Calculated properties

rhombohedral GeSb2Se2Te2 (R-3m) / DFT-PBEsol / atomic volume 26.3 A^3/atom
AgCuS (Cmcm) / DFT-PBEsol / atomic volume 17.6 A^3/atom; vs measured: volume = 18.00 Å³/atom (diffraction)
orthorhombic titanium platinum nickel silicide Ti2PtNiSi2 (Pmc2_1) / DFT-PBE / atomic volume 14.1 A^3/atom
monoclinic Pd2Se2TeS (P2_1) / PET-OMAD-S (machine-learned potential) / atomic volume 22.8 A^3/atom
trigonal barium zirconium titanium oxide Ba3Zr2TiO9 (P-3m1) / MACE-MPA-0+D3(BJ) (machine-learned potential) / atomic volume 14.4 A^3/atom
hexagonal boron phosphide (P6_3/mmc) / DFT (LDA) / atomic volume 15.4 A^3/atom; vs measured: BP (F-43m): volume = 11.77 Å³/atom (diffraction)
tetragonal calcium lead hafnium oxide CaPbHf2O6 (I-42m) / SevenNet-l3i5+D3(BJ) (machine-learned potential) / atomic volume 13.4 A^3/atom
monoclinic tantalum vanadium niobium oxide TaVNb2O10 (Cm) / MACE-MPA-0+D3(BJ) (machine-learned potential) / atomic volume 13.7 A^3/atom
monoclinic Ge2STe (Cm) / DFT-PBE / atomic volume 24.6 A^3/atom
monoclinic InGaSSe (Cm) / PET-OMAD-S+D3(BJ) (machine-learned potential) / atomic volume 23.6 A^3/atom
chalcopyrite ZnSnP2 (I-42d) / PET-OMat-S (machine-learned potential) / atomic volume 23.2 A^3/atom
rhombohedral hafnium tantalum oxide HfTaO4 (R-3m) / DFT-PBE / atomic volume 10.7 A^3/atom
tetragonal barium hafnium zirconium oxide Ba2HfZrO6 (P4/mmm) / DFT-PBE / atomic volume 15.0 A^3/atom
rhombohedral BiSb7Te12 (R3m) / PET-OMat-S+D3(BJ) (machine-learned potential) / atomic volume 32.2 A^3/atom
Co2PtAl (I4/mmm) / EAM (force field) / atomic volume 13.1 A^3/atom
tetragonal In2AsP (P-4m2) / PBE+D3(BJ) / atomic volume 26.9 A^3/atom